First-principles data

## tungsten boride (WB₄) (P6₃/mmc)
optB86b-vdW results
isotropic shear modulus: 209 GPa
isotropic Young's modulus: 508 GPa
isotropic Poisson's ratio: 0.214
elastic constant C11: 555 GPa
elastic constant C12: 122 GPa
elastic constant C13: 104 GPa

## cubic SrTiO₃
vdW-DF2 results
formation energy: -3.49 eV/atom
lab value: formation enthalpy = -1671 kJ/mol (298 K, Kubaschewski's thermochemical tables)

## Ba(IO₃)₂·H₂O (C2/c)
PBE+D3 results
formation energy: -1.11 eV/atom
lab value: formation enthalpy = -1337 kJ/mol for Ba(IO3)2(H2O) (monoclinic, 298 K)

## Pb₂NbO₂(SeO₃)₂Cl (P2₁)
r2SCAN, corrected for spin-orbit coupling results
formation energy: -1.52 eV/atom

## wurtzite-derived BeSiN₂
revPBE results
volume: 8.6 Å³/atom
lab value: volume = 8.36 Å³/atom (diffraction)

## kesterite Cu2ZnGeS4 (I-4)
HSE06 results
lattice constant a: 5.356 Å
lattice constant c: 10.556 Å
lab value: a = 5.342, c = 10.51 Å (X-ray diffraction)

## Nb₂CAs MAX phase
SCAN results
formation energy: -0.72 eV/atom

## chromium fluoride (CrF₂) (P2₁/c)
OFR2 results
spin moment of Cr: 3.00 μB
lab value: ordered moment = 3.96 μB (for Cr, 4.2 K)

## benitoite-type BaTiSi₃O₉
PBEsol results
calculated least direct gap: 3.34 eV

## calcite-type FeCO₃
revTPSS results
bulk modulus: 119 GPa
lab value: bulk modulus = 123.7 GPa (siderite, isotropic polycrystal average)

## bcc Na
HSEsol results
volume: 37.1 Å³/atom
lab value: volume = 37.98 Å³/atom (78 K, diffraction)

## TaMn₂ intermetallic (P6₃/mmc)
r2SCAN+rVV10 results
remark: in its own antiferromagnetic order
magnetic moment: 0.00 μB/atom

## antifluorite Li₂Te (Fm3̄m)
PBEsol results
volume: 22.4 Å³/atom
lab value: volume = 22.93 Å³/atom (diffraction)

## K3Cr2P3S12 (P21/c)
r2SCAN results
remark: in its own antiferromagnetic order
magnetic moment: 0.00 μB/atom

## ilmenite NaBiO3 (R-3)
BEEF-vdW results
volume: 15.2 Å³/atom
lab value: volume = 14.31 Å³/atom (diffraction)

## rhombohedral Sb₂Te₃ (R3̄m)
rVV10 results
longitudinal speed of sound: 3.19 km/s
transverse speed of sound: 1.83 km/s
Debye temperature: 180 K
lab value: longitudinal speed of sound = 2900 m/s (bulk reference value), transverse speed of sound = 1.75 km/s (polycrystal, 300 K, resonant ultrasound), Debye temperature = 160 K

## KYbSiS₄ (P2₁)
r2SCAN0 results
calculated least direct gap: 3.79 eV

## Cu3N (Pm-3m)
r2SCAN-L results
remark: without LO-TO splitting
highest zone-center phonon: 640 cm-1
lab value: Cu3N (cubic anti-ReO3, Pm-3m): highest zone-centre phonon = 629.1 cm⁻¹ (film, FTIR reflectivity and transmissivity)

## Li2B4O7 (I41cd)
MACE-MPA-0 (a learned potential that was trained on PBE), at its own relaxed structure and not DFT's results
formation energy: -2.39 eV/atom
lab value: formation enthalpy = -804 kcal/mol, or -2.68 eV/atom (298 K)

## Magnéli phase V₅O₉
vdW-DF-cx results
spin moment of V: 1.19 μB

## Li₂In₂GeS₆ (Cc)
HSE06 results
volume: 23.2 Å³/atom
lab value: volume = 22.29 Å³/atom (296 K, diffraction)

## LiCrGe₂O₆ pyroxene
rev-vdW-DF2 results
remark: in its own antiferromagnetic order
magnetic moment: 0.00 μB/atom

## antifluorite Mg₂Si
r2SCAN results
remark: without LO-TO splitting
highest zone-center phonon: 284 cm-1
lab value: highest zone-centre phonon = 266.9 cm⁻¹ (300 K, infrared-active TO mode)

## CaFeSi2O6 (C2/c)
vdW-DF3-opt2 results
formation energy: -2.68 eV/atom
lab value: formation enthalpy = -2838.8 kJ/mol, or -2.9422 eV/atom (hedenbergite, 298.15 K)

## fluorite-type CoSi₂ (Fm3̄m)
revPBE results
volume: 13.0 Å³/atom
lab value: volume = 12.87 Å³/atom (diffraction)

## CdCl2-type CoCl₂
r2SCAN+rVV10 results
volume: 20.5 Å³/atom
lab value: volume = 21.09 Å³/atom (diffraction)

## orthorhombic ZnSiN₂ (Pna2₁)
RPBE results
volume: 10.8 Å³/atom

## wurtzite-stannite Cu₂CdGeS₄
HSE06 results
formation energy: -0.54 eV/atom

## potassium gallium tin selenide (KGaSnSe₄) (I222)
AM05 results
volume: 32.8 Å³/atom

## perovskite DyFeO₃
LDA results
volume: 9.8 Å³/atom
lab value: volume = 11.31 Å³/atom (293 K, diffraction)

## wurtzite CuH
vdW-DF2 results
isotropic shear modulus: 23.9 GPa
isotropic Young's modulus: 65.0 GPa
isotropic Poisson's ratio: 0.362
elastic constant C11: 111 GPa
elastic constant C12: 64.1 GPa
elastic constant C13: 61.5 GPa

## Au2HfAl (Fm-3m)
r2SCAN0 results
formation energy: -0.56 eV/atom